Calculated properties

DFT-PBE run on GeSb2STe3, 2D sheet finished: average in-plane Young's modulus of the sheet = 79.94 N/m
HSE06@PBE run on MgZn3O4 in P3m1 finished: theoretical electronic band gap = 2.98 eV [experimental value: MgZn3O4 (alloy, P63mc): band gap 3.83 eV (film, optical absorption)]
PET-OMat-S (machine-learned potential) run on IrCuAl3 in P3m1 finished: C44 = 69.30 GPa, VRH Poisson's ratio = 0.265, polycrystalline longitudinal sound velocity = 5.658 km s⁻¹, speed of sound (shear waves, polycrystal) = 3.202 km s⁻¹, Debye temperature from elastic constants = 424.7 K
DFT-PBE run on YAlGaN3 in P3m1, on the lattice of YScGaN3 finished: theoretical direct band gap = 1.724 eV
DFT-PBE run on HfSiC2 in P3m1 finished: volume per atom = 13.4 A^3/atom
DFT-PBE run on TiMo in Cmmm, +3% uniaxial strain along [001] finished: volume per atom = 16.1 A^3/atom
RPBE run on Ni5Pd in P-3m1 finished: magnetic moment per atom = 0.58 μB per atom
DFT-PBEsol run on hexagonal Y2O3 in P-3m1, applied [11-20]–[0001] shear of +4.5% (remark: without LO-TO splitting) finished: ω_max(Γ) = 516 cm^-1 [experimental value: unstrained Y2O3 (Ia-3): highest zone-centre phonon 592 cm⁻¹ (powder, Raman)]
DFT-PBEsol run on MoSiC2 in P3m1, under 16 GPa finished: DOS within ~0.2 eV of EF = 0.389 states/eV per atom
DFT (r2SCAN) run on B11 TiAg in P4/nmm finished: DOS within ~0.2 eV of EF = 0.404 states/eV per atom, mean magnitude of the group velocity on the Fermi surface = 4.530 10⁵ m/s
DFT-PBEsol run on HfO2 in P42/mnm, in the NbO2 lattice finished: theoretical electronic band gap = 3.27 eV [experimental value: unstrained HfO2 (monoclinic, P21/c): band gap 5.7 eV]
PET-MAD-S 1.6 (machine-learned potential) run on In2AlN2Sb in P3m1 finished: E_f = -0.42 eV atom⁻¹
DFT (r2SCAN) run on In4N3Sb in Pmm2, on the lattice of In4N3As finished: theoretical electronic band gap = 0.00 eV
r2SCAN+D3(BJ)-ATM run on BaCdOS in Cmcm finished: electron effective mass m* = 0.26 mₑ
hybrid DFT (HSE06) run on Pb2SSe in R-3m, +1% (11-20) biaxial strain finished: theoretical direct band gap = 0.966 eV [experimental value: unstrained PbS0.5Se0.5 (alloy, Fm-3m): band gap 0.33 eV (300 K)]
DFT-PBEsol run on Zn2SeTe in R3m, +2% [0001] uniaxial strain (remark: without LO-TO splitting) finished: ω_max(Γ) = 205 cm^-1
PET-OMAD-S (machine-learned potential) run on Ta2TiVC4 in P2/m, +2% (010) biaxial strain finished: strain energy = 13.44 meV per atom, average in-plane stress (tensile positive) = 10.44 GPa
DFT-PBE run on TaMo4CN4 in P-6m2 finished: volume per atom = 10.4 A^3/atom
DFT-PBE run on Ga5AlP6 in R3 finished: electron effective mass m* = 0.17 mₑ
PET-OMat-S (machine-learned potential) run on Na3BN2 in P21/c, +0.8% (100) biaxial strain finished: volume per atom = 14.2 A^3/atom [experimental value: unstrained Na3BN2 (P21/c): volume 13.87 Å³/atom (diffraction)]
MACE-MPA-0 (machine-learned potential) run on Li2SrTaNbS7 in Cmmm (remark: doubtful: it relaxed to a cell whose proportions differ from the given one's by over 8%) finished: volume per atom = 22.0 A^3/atom
DFT-PBE run on NbW6 in Fmmm, +1% uniaxial strain along [001] finished: unit-cell parameter a = 3.190 angstrom, b-axis length = 4.509 angstrom, c lattice constant = 32.02 angstrom, theoretical density = 17.24 g/cm^3, ⟨dNN⟩ = 2.762 angstrom, d_min(W–first shell) = 2.762 angstrom
MACE-MPA-0 (machine-learned potential) run on NaCl-type CeO finished: volume per atom = 15.5 A^3/atom
RPBE run on HfTaS2Se2, 2D sheet finished: DOS within ~0.2 eV of EF = 0.351 states/eV per atom